Simulation summary

| formula | space group | case | functional | remark | result | experiment |
|---|---|---|---|---|---|---|
| AuCoNbY | Amm2 | under uniaxial strain of +1.5% in the [001] direction, other dimensions fixed | GGA-PBEsol | - | electronic DOS in a window of about ±0.2 eV centered on the Fermi energy 0.513 states/eV per atom; Fermi velocity averaged over the Fermi surface 3.458 10⁵ m/s; energy difference ΔE with respect to the unstrained lattice 1.579 meV per atom; σ (uniaxial, tension positive) 1.971 GPa | - |
| Te$_{2}$Se$_{7}$ | P1 | - | PBE+D3 | doubtful: the gap is so narrow that the bands may be inverted | reciprocal of the direction-averaged inverse hole effective mass 0.149 m0 | - |
| Bi$_{2}$Sn$_{2}$Se$_{5}$ | Cm | - | PET-OMat-S (machine-learned potential) | - | B$_{0}$ 31 GPa | - |
| stishovite (SiO$_{2}$) | P4$_{2}$/mnm | +4.5% [110] uniaxial strain | non-SCC DFTB (tight binding) | - | V/N 8 Å³ per atom | unstrained SiO2 (P42/mnm): volume 7.77 Å³/atom (diffraction) |
| ordered Cd$_{3}$As$_{1.5}$P$_{0.5}$ | R$\bar{3}$m | - | GGA-PBEsol | - | lattice parameter along the a axis 8.812 Å; length of lattice vector c 11.11 Å; theoretical density 6.206 g/cm3; average nearest-neighbor distance 2.682 Å | - |
| CdPb$_{2}$Te$_{3}$ | P$\bar{3}$m1 | - | GGA-PBE | - | polycrystalline shear modulus in the Voigt-Reuss-Hill approximation 16.06 GPa; VRH Young's modulus 42.64 GPa; C$_{11}$ 61.57 GPa; C$_{12}$ 30.95 GPa; C$_{13}$ 31.62 GPa | - |
| SrC2N2Se2 | C2/c | on the lattice of SrC2N2S2 | GGA-PBEsol | - | average nearest-neighbor distance 1.558 Å; mean first-shell distance at the Se site 1.775 Å | - |
| Ta3WC4 | C2/c | - | TPSS | doubtful: it includes the strain energy of another functional's geometry | energy relative to the C2/m ordering with 42% unlike pairs -1.204 meV per atom | - |
| tetragonal rutile SnO$_{2}$ | - | -1% biaxial strain parallel to (110) | r²SCAN | - | computed bandgap 2.0 eV | unstrained SnO2 (rutile, P42/mnm): band gap 3.5 eV |
| ScLaO$_{3}$ | C2/m | - | r²SCAN | - | minimum first-shell coordination distance d$_{min}$ of Sc 1.998 Å; distance from scandium to the furthest atom in its first coordination sphere 2.204 Å | - |
| NbRuSr$_{2}$O$_{6}$ | C2/m | under uniaxial strain of +2% in the [010] direction, other dimensions fixed | GGA-PBEsol | - | electronic DOS in a window of about ±0.2 eV centered on the Fermi energy 0.334 states/eV per atom; spin polarization P close to the Fermi level -73.49 %; maximum spin magnetic moment on a single atom 0.754 μ_B; energy difference ΔE with respect to the unstrained lattice 4.003 meV per atom; σ (uniaxial, tension positive) 5.523 GPa | - |
| Ag$_{2}$Pb$_{2}$CTe | P$\bar{6}$m2 | cell parameters taken from Ba$_{2}$Ag$_{2}$CTe | GGA-PBEsol | - | average nearest-neighbor distance 2.761 Å; ⟨d$_{NN}$⟩ (Pb site, 6-fold coordination) 3.093 Å | - |
| Al$_{5}$PAs$_{2}$Sb$_{2}$ | Cm | - | mBJ | - | reciprocal of the direction-averaged inverse hole effective mass 0.371 m0 | - |
| In3BP4 | Pmmm | - | RPBE | doubtful: it relaxed to a cell whose proportions differ from the given one's by over 8% | ΔH$_{f}$ 0.5 eV/atom | - |
| Al$_{2}$Hf$_{4}$CN | P$\bar{3}$m1 | - | PET-MAD-S 1.6 (machine-learned potential) | - | polycrystalline shear modulus in the Voigt-Reuss-Hill approximation 116.0 GPa; VRH Young's modulus 272.9 GPa; C$_{11}$ 290.8 GPa; C$_{12}$ 51.76 GPa; C$_{13}$ 76.61 GPa; C$_{33}$ 274.3 GPa | - |
| Cs3Mn2O4 | Fddd | - | PBE+U | - | lattice parameter along the a axis 6.538 Å; lattice constant b 12.34 Å; length of lattice vector c 18.51 Å | - |
| TaSTe | - | isolated sheet, isotropic in-plane strain of +1% | GGA-PBE | - | softest optical mode frequency at q = 0 (negative if unstable) 111.5 cm⁻¹ | - |
| NiPdPt$_{2}$Ge$_{4}$ | Pm | P = 1.5 GPa | WC | - | V/N 15 Å³ per atom | - |
| ordered AlP$_{0.6}$Sb$_{0.4}$ | R3m | - | r²SCAN | - | computed E$_{g}$ (direct) 1.036 eV | - |
| CdZrSb2 | P3m1 | - | GGA-PBE | - | computed bandgap 0.0 eV | - |
| TaScO$_{4}$ | P$\bar{4}$m2 | - | GGA-PBE | - | ΔH$_{f}$ -3.1 eV/atom | - |
| NbVO$_{4}$ | Cmmm | AFM, alternating (001) planes | r²SCAN | - | total magnetic moment per atom 0.0 Bohr magnetons per atom | - |
| MoSSe | P$\bar{6}$m2 | P = 1 GPa | PBE+D3(BJ) | without LO-TO splitting | top zone-centre optical mode 459 cm⁻¹ | MoSSe (Janus 2H-type monolayer, P3m1): highest zone-centre phonon 444 cm⁻¹ (monolayer, 10 K, Raman) |
| LiNbO3-type SnMnO$_{3}$ | - | -1.5% biaxial strain parallel to (0001) | PET-OMat-S (machine-learned potential) | - | energy difference ΔE with respect to the unstrained lattice 5.114 meV per atom; mean in-plane stress (negative in compression) -4.451 GPa | - |